## SnS<sub>2</sub>, 2D form, uniaxially strained by +1.6% along a shortest lattice vector
GGA-PBE results
average nearest-neighbor distance: 2.587 Å
vertical height h between the lowest and highest atoms: 2.944 Å
minimum distance from S to its nearest neighbors: 2.587 Å
longest S bond length in the first coordination shell: 2.613 Å
lateral strain ε<sub>lat</sub> (in-plane): -0.407 %

## orthorhombic Pt<sub>3</sub>Pd<sub>3</sub>FeMn (No. 38), fixed MnFePd<sub>3</sub>Ni<sub>3</sub> cell
GGA-PBEsol results
calculated E<sub>gap</sub>: 0.0 eV

## tetragonal CsSi (No. 142)
MACE-MPA-0 (machine-learned potential) results
volume: 39 Å³ per atom
lab value: CsSi (P-43n): volume = 38.53 Å³/atom (293 K, diffraction)

## MoSeTe, 2D form
LDA results
lowest optical-branch frequency at the BZ center (negative for an imaginary mode): 137.5 cm⁻¹

## TiC3O8 (C2)
BLYP results
calculated minimum direct band gap: 2.566 eV

## Cr2As (P4/nmm), +1% biaxial strain in the (001) plane
r²SCAN results
remark: doubtful
electronic DOS in a window of about ±0.4 eV centered on the Fermi energy: 0.843 states/eV per atom
maximum site-projected spin moment: 2.458 Bohr magnetons
lab value: unstrained Cr2As (P4/nmm): ordered moment = 1.2 μB (for Cr, 77 K, Cr II site)

## tetragonal Rh<sub>2</sub>LaAs<sub>2</sub> (No. 129)
GGA-PBE results
electronic DOS in a window of about ±0.2 eV centered on the Fermi energy: 0.697 states/eV per atom

## cubic ZrNF (No. 216)
GGA-PBEsol results
remark: without LO-TO splitting
maximum zone-center phonon frequency (no LO-TO splitting): 521 cm⁻¹

## hexagonal CoFe<sub>2</sub>Mn (No. 187)
GGA-PBE results
remark: doubtful
magnetization M: 0.6 μ_B/atom

## monoclinic ordered Hf<sub>0.25</sub>Ti<sub>0.75</sub>Si<sub>0.75</sub>Ge<sub>0.25</sub> (No. 6)
PET-OMAD-S (machine-learned potential) results
volume: 15 Å³ per atom

## trigonal GeSi<sub>5</sub>C<sub>5</sub>Sn (No. 156)
SevenNet-l3i5 (machine-learned potential) results
volume: 13 Å³ per atom

## cubic BaZrO3 (Pm-3m), -1.5% biaxial strain in the (001) plane
LDA results
static ε<sub>r</sub>: 64
lab value: unstrained BaZrO3 (perovskite, Pm-3m): static permittivity = 43 (298 K)

## orthorhombic In<sub>8</sub>CuAu (No. 21)
GGA-PBEsol results
enthalpy of formation: -0.1 eV atom⁻¹

## ZrTiO4 (Cmmm), +1.5% uniaxial strain along [010]
GGA-PBEsol results
a: 6.650 Å
unit-cell parameter b: 6.807 Å
c lattice constant: 3.095 Å
ρ<sub>calc</sub>: 4.815 g/cm3
average nearest-neighbor distance: 1.989 Å
minimum distance from Ti to its nearest neighbors: 1.958 Å
lab value: unstrained ZrTiO4 (orthorhombic, Pbcn): density = 5.15 g/cm³ (theoretical density from unit cell)

## orthorhombic Mo<sub>2</sub>WTaSe<sub>8</sub> (No. 25), (010) plane strained biaxially by +2.25%
GFN1-xTB (tight binding) results
electronic DOS in a window of about ±0.4 eV centered on the Fermi energy: 0.304 states/eV per atom
energy difference ΔE with respect to the unstrained lattice: 10.20 meV per atom
⟨σ<sub>∥</sub>⟩ (tension positive): 3.611 GPa

## layered Li2MnO3 (C2/m), at 12 GPa
LDA results
volume: 7 Å³ per atom
lab value: Li2MnO3 (C2/m) at ambient pressure: volume = 8.24 Å³/atom (diffraction)

## Ga3AsSb2 (Imm2), on the lattice of In3AsSb2
GGA-PBEsol results
remark: without LO-TO splitting
maximum zone-center phonon frequency (no LO-TO splitting): 191 cm⁻¹

## 1T-SnSe2 (P-3m1), +1.5% uniaxial strain along [1-100], other dimensions held
GW (G0W0 from PBE) results
calculated E<sub>gap</sub>: 0.7 eV
lab value: unstrained SnSe2 (P-3m1): band gap = 1.02 eV

## orthorhombic MnCaSrF<sub>6</sub> (No. 41)
PBE+U results
volume: 15 Å³ per atom

## ScNi6AsP3 (P-6m2)
r²SCAN results
electronic DOS in a window of about ±0.4 eV centered on the Fermi energy: 0.515 states/eV per atom

## cubic ZrSnO<sub>3</sub> (No. 221)
GGA-PBEsol results
enthalpy of formation: -2.4 eV atom⁻¹

## rhombohedral ordered Ga<sub>0.5</sub>Al<sub>0.5</sub>As<sub>0.5</sub>Sb<sub>0.5</sub> (No. 160), shear strain of +1.5% between the [1-100] and [11-20] directions
SevenNet-l3i5+D3(BJ) (machine-learned potential) results
remark: without LO-TO splitting
maximum zone-center phonon frequency (no LO-TO splitting): 312 cm⁻¹

## SrAl2TiO6 (R32), at 7.5 GPa
GGA-PBEsol results
hole eff. mass (directional harmonic avg.): 1.439 m₀

## hexagonal AlAg (No. 187), ε<sub>biax</sub> = +2.4% in the (0001) plane, all other strains zero
LDA+SOC results
calculated E<sub>gap</sub>: 0.0 eV